Computed values

r²SCAN run on PbPtAc2 (space group Fm-3m, cubic) finished: volume per atom = 31.5 Å³/atom
r²SCAN run on Mn4MgTe5 (space group P4/nmm, tetragonal) finished: volume per atom = 29.8 Å³/atom
r²SCAN run on U2BiN2 (space group I4/mmm, tetragonal) finished: volume per atom = 19.5 Å³/atom; vs experiment: volume 19.37 Å³/atom (diffraction)
GGA-PBE run on Sr4LiB3N6 (space group Im-3m, cubic) finished: volume per atom = 15.0 Å³/atom; vs experiment: volume 14.80 Å³/atom (diffraction)
r²SCAN run on CdAu2Gd (space group Fm-3m, cubic) finished: volume per atom = 21.2 Å³/atom
r²SCAN run on Pt2IrB2 (space group P6_3/mmc, hexagonal) finished: volume per atom = 12.0 Å³/atom
optB86b-vdW run on AuAgTl2S2 (space group P-1, triclinic) finished: volume per atom = 25.6 Å³/atom
r2SCAN+U run on NaMgFeF6 (space group Pm) finished: volume per atom = 12.3 Å³/atom
r²SCAN run on InNiLu2 (space group Fm-3m, cubic) finished: volume per atom = 21.4 Å³/atom
PBE+U run on Fe2NaOF5 (space group Imm2, orthorhombic) finished: volume per atom = 13.3 Å³/atom
r2SCAN+rVV10 run on CoCsF4 (space group P4/mmm, tetragonal) finished: volume per atom = 16.0 Å³/atom; vs experiment: CoCsF4 (I-4c2): volume 16.69 Å³/atom (diffraction)
r2SCAN+rVV10 run on MoMnO4 (space group C2/m, monoclinic) finished: volume per atom = 10.2 Å³/atom